Simulation summary

- lithium cyanide (LiCN) in Pnma: GGA-PBE cell volume per atom 18.3 Å³/atom; vs experiment: volume = 17.69 Å³/atom (diffraction)
- Na2CuFe3O8 in P1: r²SCAN cell volume per atom 11.5 Å³/atom
- MgAgAs-type ScAuSn: r²SCAN cell volume per atom 22.5 Å³/atom; vs experiment: volume = 22.04 Å³/atom (diffraction)
- SrGe(PO4)2 in C2/m: r²SCAN cell volume per atom 12.2 Å³/atom; vs experiment: SrGe(PO4)2 (C2/c): volume = 12.17 Å³/atom (293 K, diffraction)
- Re2Rh2Ir in R3m: r²SCAN cell volume per atom 14.2 Å³/atom
- Sr3VHO4 in Pmmm: r2SCANh cell volume per atom 13.9 Å³/atom
- NaMn2As2 in P-3m1: r²SCAN cell volume per atom 21.3 Å³/atom
- BaTi3Sb5 in P6/mmm, non-spin-polarized: r²SCAN cell volume per atom 27.3 Å³/atom